{"compound": "trigonal PdHg2", "space_group": "P-3m1, #164", "method": "DFT (r2SCAN)", "magnetic moment per atom [μB per atom]": 0.00}
{"compound": "hexagonal YRh3B2(11-21) surface", "space_group": "P6/mmm, #191", "method": "PET-MAD, on a structure that it relaxed and DFT didn't", "nitrogen adatom adsorption energy Ead predicted by an ML potential on its own relaxed structure [eV]": -1.14}
{"compound": "cubic Pt2TiGa", "space_group": "Fm-3m, #225", "method": "the learned potential PET-MAD, at its own relaxed structure and not DFT's", "MLIP-relaxed volume [Å³ per atom]": 15.15, "MLIP formation energy of the MLIP-relaxed structure [eV atom⁻¹]": -0.839, "ΔE_hull from MLFF-only structural relaxation [meV/atom]": 47}
{"compound": "SiH3/Cl-functionalized Si(111) (SiH3:Cl = 2:1, ε = −2%)", "method": "hybrid DFT (HSE06)", "ionization potential [eV]": 4.97, "electron affinity (EA) [eV]": 4.07}
{"compound": "STF-type SiO2 at 309 K and 1 bar", "method": "PBE-D3(BJ)", "energy ΔE above the quartz-type phase [kJ/mol per T]": 10.8}
{"compound": "monoclinic Pd2GaAl", "space_group": "P2_1, #4", "method": "DFT (r2SCAN)", "calculated density [g cm⁻³]": 8.83, "E_compound − E_competing phases [meV/atom]": 1, "E_coh [eV atom⁻¹]": 4.45, "density of states at the Fermi energy [per eV per atom]": 0.26}
{"compound": "BaRu2P2", "space_group": "I4/mmm", "system": "(001) surface", "method": "DFT (r2SCAN)", "work function Φ [eV]": 1.50}
{"compound": "hexagonal CsZnCl3", "space_group": "P6_3/mmc, #194", "method": "r2SCAN+rVV10", "magnetic moment per atom [μB per atom]": 0.00}
{"compound": "6 nm of TiN with Σ5(210) boundaries lined with Zr and Cl", "method": "DFT (PBE)", "E_sol(Cu) [eV]": 1.38, "activation energy for copper migration [eV]": 1.12, "boundary energy σGB [J/m2]": -0.012}
{"compound": "WON", "space_group": "P21/c", "method": "DFT (r2SCAN)", "calculated density [g cm⁻³]": 10.59, "E_compound − E_competing phases [meV/atom]": 61, "E_coh [eV atom⁻¹]": 6.48}
{"compound": "rhombohedral NaYO2", "space_group": "R-3m, #166", "method": "DD-RSH-CAM with spin-orbit coupling", "calculated E_gap [eV]": 7.70}
{"compound": "triclinic Zn3(PO4)2", "space_group": "P-1, #2", "method": "r2SCAN+rVV10", "magnetic moment per atom [μB per atom]": 0.00}
{"compound": "tetragonal KLi3SiO4", "space_group": "I4_1/a, #88", "method": "DFT (r2SCAN)", "magnetic moment per atom [μB per atom]": 0.00}
{"compound": "orthorhombic NdGaO3", "space_group": "Pnma, #62", "method": "DFT (r2SCAN)", "incompressibility [GPa]": 187, "measured": "bulk modulus 190 GPa (77 K, ultrasonic elastic constants)"}
{"compound": "BaRh", "space_group": "Pm-3m", "method": "DFT (PBE)", "magnetic moment per atom [μB per atom]": 0.00}
{"compound": "orthorhombic Cs2ZnS2", "space_group": "Ibam, #72", "method": "r2SCAN+rVV10", "calculated density [g cm⁻³]": 4.18, "E_compound − E_competing phases [meV/atom]": -43, "E_coh [eV atom⁻¹]": 3.16}
{"compound": "orthorhombic GdNiGe", "space_group": "Pnma, #62", "method": "DFT (r2SCAN)", "magnetic moment per atom [μB per atom]": 0.00}
{"compound": "glaserite-type K3YV2O8", "method": "DFT (r2SCAN)", "energy of the self-trapped electron level below the conduction band edge [eV]": 1.96, "EST (electron) [eV]": 0.76, "energy barrier for hopping of the self-trapped electron [eV]": 0.31}
{"compound": "AlSiCN", "space_group": "Pmn21", "method": "a learned potential, on a structure that the potential relaxed and DFT didn't", "MLIP-relaxed volume (no DFT relaxation) [Å³ per atom]": 10.33, "MLIP formation energy (MLIP-relaxed structure, no DFT relaxation) [eV atom⁻¹]": -0.941, "MLIP energy above competing phases (MLIP-relaxed structure, no DFT relaxation) [meV/atom]": 54}
{"compound": "tetragonal BaAg2GeS4", "space_group": "I-42m, #121", "method": "r2SCAN+rVV10", "cell volume per atom [Å³ per atom]": 23.2, "measured": "volume 23.36 Å³/atom (diffraction)"}
{"compound": "orthorhombic Ca3Ag2Si2", "space_group": "Immm, #71", "method": "a learned potential, on a structure that the potential relaxed and DFT didn't", "MLIP-relaxed volume (no DFT relaxation) [Å³ per atom]": 23.28, "MLIP formation energy (MLIP-relaxed structure, no DFT relaxation) [eV atom⁻¹]": -0.296, "MLIP energy above competing phases (MLIP-relaxed structure, no DFT relaxation) [meV/atom]": 106}
{"compound": "rhombohedral AgTi2TaS6", "space_group": "R-3, #148", "method": "DFT (r2SCAN)", "calculated density [g cm⁻³]": 4.86, "E_compound − E_competing phases [meV/atom]": 26, "E_coh [eV atom⁻¹]": 5.03, "density of states at the Fermi energy [per eV per atom]": 0.48}
{"compound": "Pb7PtI16", "space_group": "P-1", "method": "rev-vdW-DF2", "enthalpy of formation [eV atom⁻¹]": -0.54}
{"compound": "tetragonal Pt3Ga2Al4", "space_group": "I4/mmm, #139", "method": "DFT (r2SCAN)", "magnetic moment per atom [μB per atom]": 0.00}
{"compound": "rhombohedral BaHgO2", "space_group": "R-3m, #166", "method": "hybrid DFT (HSE06)", "calculated E_gap [eV]": 3.99}
{"compound": "rhombohedral Ba3(AsO4)2", "space_group": "R-3m, #166", "method": "DD-r2SCANH with spin-orbit coupling", "calculated E_gap [eV]": 7.99}
{"compound": "KLaBe4N4", "space_group": "I4/mcm", "method": "DFT (r2SCAN)", "enthalpy of formation [eV atom⁻¹]": -1.17}
{"compound": "La3Al2Ge2", "space_group": "Immm", "method": "DFT (PBE)", "cell volume per atom [Å³ per atom]": 26.3}
{"compound": "tetragonal Yb2Cu2In(201) surface", "space_group": "P4/mbm, #127", "method": "RPBE", "RPBE adsorption energy of C [eV]": 3.10}
{"compound": "rhombohedral KTiS2(10-14) surface", "space_group": "R-3m, #166", "method": "DFT (PBE)", "work function Φ [eV]": 2.79}
{"compound": "monoclinic Na4MgHgF8", "space_group": "P2/m, #10", "method": "hybrid DFT (HSE06)", "calculated smallest valence-to-conduction band separation at the same k-point [eV]": 4.70}
{"compound": "tetragonal Mo4ZnB4", "space_group": "P-4m2, #115", "method": "DFT (r2SCAN)", "enthalpy of formation [eV atom⁻¹]": -0.44}